Computed values

* Ti0.875Zr0.125O2 in Pbca, random alloy: HSE06 hybrid DFT calculated band gap 3.99 eV
* Sc₄SbTe₄ in C2/m: r2SCAN+rVV10 calculated band gap 0.00 eV
* SnₓMo₁₋ₓS₂ (x = 0.762) in P3̄m1, statistically disordered mixed crystal: HSE06 hybrid DFT calculated band gap 0.77 eV
* HgZnTe2 in I-42d: r2SCAN+rVV10 calculated band gap 0.59 eV
* CrIrBr₆ in C2: r2SCAN+U+rVV10 calculated band gap 1.31 eV
* (AlₓRh₁₋ₓ)₂O₃ (x = 0.75) in R3̄c, statistically disordered mixed crystal: HSE06 hybrid DFT calculated band gap 3.79 eV
* BaYFe2O5 in P4/mmm: r2SCAN+U calculated band gap 1.00 eV
* Ba₂SnS₄ in P2₁/c: r2SCAN+rVV10 calculated band gap 2.42 eV
* Fe₂Cl₃F in C2/m: r2SCAN+U+rVV10 calculated band gap 3.07 eV
* LaLuO₃ in Ia3̄, statistically disordered mixed crystal: HSE06 hybrid DFT calculated band gap 4.96 eV [observed: LaLuO3 (Ia-3): band gap = 5.4 eV (film, photoconductivity threshold)]
* Gd₂Ti₁.₇₅Sn₀.₂₅O₇ in Fd3̄m, statistically disordered mixed crystal: HSE06 hybrid DFT calculated band gap 4.59 eV
* Cu₂Zn₀.₇₅Fe₀.₂₅SiS₄ in Pmn2₁, statistically disordered mixed crystal: HSE06 hybrid DFT calculated band gap 2.45 eV
* InP₁₋ₓAsₓ (x = 0.889) in F4̄3m, statistically disordered mixed crystal: HSE06 hybrid DFT calculated band gap 0.53 eV
* ZnAl0.75Ga1.25O4 in Fd-3m, random alloy: HSE06 hybrid DFT calculated band gap 4.91 eV
* gahnite (ZnAl₂O₄): r2SCAN meta-GGA calculated band gap 4.77 eV
* C7H7ClCoN2O4 in C2/c: r2SCAN+rVV10 calculated band gap 1.65 eV
* ZnₓNi₁₋ₓCr₂O₄ (x = 0.25) in Fd3̄m, statistically disordered mixed crystal: HSE06 hybrid DFT calculated band gap 3.72 eV
* ZnSe₁₋ₓOₓ (x = 0.036) in P6₃mc, statistically disordered mixed crystal: HSE06 hybrid DFT calculated band gap 2.23 eV
* HfₓMo₁₋ₓO₂ (x = 0.938) in P2₁/c, statistically disordered mixed crystal: HSE06 hybrid DFT calculated band gap 3.25 eV
* Pd₃PtTe₈ in C2/m: r2SCAN+rVV10 calculated band gap 0.00 eV
* YLaO₃ in Ia3̄, statistically disordered mixed crystal: HSE06 hybrid DFT calculated band gap 5.16 eV
* LaₓY₁₋ₓNbO₄ (x = 0.5) in C2/c, statistically disordered mixed crystal: HSE06 hybrid DFT calculated band gap 5.28 eV
* (AsₓNi₁₋ₓ)₂Se₃ (x = 0.9585) in P2₁/c, statistically disordered mixed crystal: HSE06 hybrid DFT calculated band gap 0.67 eV
* Ca₃SrIrO₆ in R3̄c, statistically disordered mixed crystal: HSE06 hybrid DFT calculated band gap 1.34 eV
* VₓTi₁₋ₓO₂ (x = 0.5) in Pnma, statistically disordered mixed crystal: HSE06 hybrid DFT calculated band gap 2.44 eV
* Ca2Ge0.75Si0.25O4 in Pnma, random alloy: HSE06 hybrid DFT calculated band gap 5.52 eV
* Zr2Te3 in R-3: r2SCAN+rVV10 calculated band gap 0.00 eV
* BP₁₋ₓAsₓ (x = 0.892) in F4̄3m, statistically disordered mixed crystal: HSE06 hybrid DFT calculated band gap 1.84 eV
* Y₆W₀.₅Te₀.₅O₁₂ in R3̄, statistically disordered mixed crystal: HSE06 hybrid DFT calculated band gap 4.61 eV
* TiNiBe₄ in F4̄3m: r2SCAN meta-GGA calculated band gap 0.00 eV
* BaₓCa₁₋ₓMoO₄ (x = 0.65) in I4₁/a, statistically disordered mixed crystal: HSE06 hybrid DFT calculated band gap 5.30 eV
* NiₓCr₁₋ₓO (x = 0.75) in Fm3̄m, statistically disordered mixed crystal: HSE06 hybrid DFT (remark: The cell didn't keep the structure that is given, since it was strained by 4%, so its values are those of a distorted form) calculated band gap 1.99 eV